Calculated properties

Calculations on monoclinic Pb2WO5 in C2/m, no. 12 with HSE06 yield a calculated electronic band gap of 3.99 eV. Experimentally, Pb2WO5 (C2/m) has an optical gap of 3.9 eV (at an unstated temperature, by ultraviolet and visible reflectance, on a powder).